{"formula": "zinc-blende beryllium monosulfide", "case": "(001) in-plane biaxial strain of +1%", "xc": "LDA (VWN)", "hole eff. mass (directional harmonic avg.) [m_e]": 0.496}
{"formula": "AlBPSb", "sg": "Pm", "case": "-3% biaxial strain in the (001) plane", "xc": "r2SCAN meta-GGA", "near-Fermi-level density of states (DOS, window half-width ≈ 0.2 eV) [states/eV per atom]": 0.167, "strain energy [meV/atom]": 17.59, "average in-plane stress (tensile positive) [GPa]": -4.510}
{"formula": "lithium niobate-type zinc metagermanate", "case": "1.5 GPa", "xc": "HSE06 hybrid DFT", "unit-cell parameter a [Å]": 5.009, "c-axis lattice parameter [Å]": 13.02, "theoretical density [g/cm^3]": 6.551, "mean nearest-neighbour distance [Å]": 1.888, "shortest Zn–neighbor distance in the first coordination shell [Å]": 1.981, "maximum first-shell bond length around zinc [Å]": 1.981}
{"formula": "NbCrMo2C2N2", "sg": "P-3m1, No. 164", "case": "uniaxial [11-20] strain of +3%", "xc": "DFT (PBEsol)", "near-Fermi-level density of states (DOS, window half-width ≈ 0.4 eV) [states/eV per atom]": 0.417, "strain energy [meV/atom]": 12.80, "uniaxial normal stress (compression negative) [GPa]": 13.87}
{"formula": "Cs2ScAgBr6", "sg": "Fm-3m", "xc": "HSE06 hybrid DFT", "calculated Eg (direct) [eV]": 4.365, "hole eff. mass (directional harmonic avg.) [m_e]": 0.689}
{"formula": "VHfS4", "sg": "I-4, No. 82", "case": "FM ordering", "xc": "HSE12s", "net magnetization [Bohr magnetons per atom]": 0.17}
{"formula": "HgB2C8N8", "sg": "P-3m1, No. 164", "case": "0.5 GPa", "xc": "rev-vdW-DF2", "remark": "doubtful", "hole eff. mass (directional harmonic avg.) [m_e]": 3.776}
{"formula": "Fe5Pt4Mn", "sg": "P4/mmm, No. 123", "xc": "DFT-LDA", "remark": "doubtful", "net magnetization [Bohr magnetons per atom]": 1.23}
{"formula": "P2OS2", "sg": "C2/m, No. 12", "xc": "MACE-MPA-0+D3(BJ) (machine-learned potential)", "formation energy from the elements [eV atom⁻¹]": -0.45}
{"formula": "ZrPdAuPb", "sg": "F-43m, No. 216", "xc": "HSEsol", "near-Fermi-level density of states (DOS, window half-width ≈ 0.2 eV) [states/eV per atom]": 0.303, "average vF [10⁵ m/s]": 8.696}
{"formula": "Ca4GaTaO8", "sg": "Cmmm", "xc": "r2SCAN meta-GGA", "electron effective mass [m_e]": 1.30}
{"formula": "ZnPb4S2Se3", "sg": "I-4m2, No. 119", "xc": "DFT-LDA", "calculated Eg (direct) [eV]": 0.505}
{"formula": "ordered Mg3PdAl0.5Ga0.5", "sg": "Pmm2, No. 25", "case": "ε = +1% along [010], all other strain components zero", "xc": "r2SCAN meta-GGA", "remark": "doubtful", "strain energy [meV/atom]": 0.465}
{"formula": "C7H4BrNO", "sg": "P21, No. 4", "case": "2 GPa", "xc": "PET-MAD-S 1.6+D3(BJ) (machine-learned potential)", "V/N [A^3/atom]": 10.2, "observed": "C7H4BrNO (P21) at ambient pressure: volume 11.71 Å³/atom (100 K, diffraction)"}
{"formula": "Ti3Ni4", "sg": "I4/mmm, No. 139", "case": "lattice parameters set to Ti3Pd4 values", "xc": "HSE12s", "calculated VBM–CBM gap [eV]": 0.00}
{"formula": "Cs3NbO4", "sg": "I-42m, No. 121", "xc": "DFT (PBEsol)", "formation energy from the elements [eV atom⁻¹]": -2.22}
{"formula": "Y2FeC2", "sg": "C2/m, No. 12", "case": "+3% biaxial strain in (001), no Poisson relaxation", "xc": "PET-OMat-S (machine-learned potential)", "strain energy [meV/atom]": 22.73, "average in-plane stress (tensile positive) [GPa]": 7.262}
{"formula": "CsCl-type MgY", "xc": "BLYP", "C44 [GPa]": 39.31, "Poisson's ratio from the Hill-averaged bulk and shear moduli": 0.282, "vL (polycrystal) [km s⁻¹]": 4.600, "polycrystalline transverse sound velocity [km s⁻¹]": 2.534, "ΘD (elastic) [K]": 276.9, "observed": "C44 39 GPa"}
{"formula": "HgGeO3", "sg": "R-3c", "xc": "r2SCAN+D3(BJ)", "remark": "doubtful: it includes the strain energy of another functional's geometry", "formation energy from the elements [eV atom⁻¹]": -1.18}
{"formula": "Ta2Ga", "sg": "I4/mmm", "xc": "SOGGA", "near-Fermi-level density of states (DOS, window half-width ≈ 0.2 eV) [states/eV per atom]": 0.769, "average vF [10⁵ m/s]": 3.271, "Hill-averaged shear modulus GH [GPa]": 85.15, "VRH-averaged elastic modulus E [GPa]": 222.7, "C11 [GPa]": 261.8, "C12 [GPa]": 184.9}
{"formula": "strontium zirconium trioxide", "sg": "Cmcm, No. 63", "case": "7.5 GPa", "xc": "r2SCAN meta-GGA", "electron effective mass [m_e]": 0.62}
{"formula": "Sr2TaNO3", "sg": "Immm, No. 71", "case": "(001) in-plane biaxial strain of -1.5%", "xc": "RS-DDH", "calculated VBM–CBM gap [eV]": 1.76}
{"formula": "ordered HgBe2Se1.5Te1.5", "sg": "P3m1, No. 156", "xc": "HSE06 hybrid DFT", "electron effective mass [m_e]": 0.15}
{"formula": "MoRu5Si4", "sg": "P4/mmm, No. 123", "xc": "rev-vdW-DF2", "near-Fermi-level density of states (DOS, window half-width ≈ 0.2 eV) [states/eV per atom]": 0.318}
{"formula": "YScNb3C4", "sg": "Cm", "xc": "rev-vdW-DF2", "calculated VBM–CBM gap [eV]": 0.00}
{"formula": "FeCo2PtN", "sg": "P4/mmm, No. 123", "xc": "DFT (PBEsol)", "calculated VBM–CBM gap [eV]": 0.00}
{"formula": "FeCo3Ni4", "sg": "Immm, No. 71", "xc": "PBEsol+DMFT", "largest persistent d-electron local moment in the paramagnet [Bohr magnetons]": 2.246, "largest equal-time local magnetic moment of any d shell [Bohr magnetons]": 2.602}
{"formula": "C14H14Cl2N2O4Pt", "sg": "C2/c, No. 15", "case": "4.5 GPa", "xc": "rVV10", "remark": "doubtful", "hole eff. mass (directional harmonic avg.) [m_e]": 3.859}
{"formula": "Hf5Bi4", "sg": "I4/m, No. 87", "xc": "MACE-MPA-0 (machine-learned potential)", "V/N [A^3/atom]": 26.0}
{"formula": "La3AsS3", "sg": "P21/m, No. 11", "xc": "DFT (PBEsol)", "average distance from the La site to the atoms in its nearest-neighbour shell [Å]": 2.955}
{"formula": "CsAgBr2F", "sg": "I4/mmm, No. 139", "xc": "WC", "remark": "doubtful: it includes the strain energy of another functional's geometry", "formation energy from the elements [eV atom⁻¹]": -1.28}
{"formula": "pyrochlore-type scandium pyrosilicate", "xc": "DFT-LDA", "hole eff. mass (directional harmonic avg.) [m_e]": 1.395}